First-principles data

formula & symmetry & functional & volume [Å³ per atom] & experimental value \\
\hline
Ni1 O2 Rb2 & I4/mmm & DFT (PBEsol) & 22.1 & volume = 22.82 Å³/atom (diffraction) \\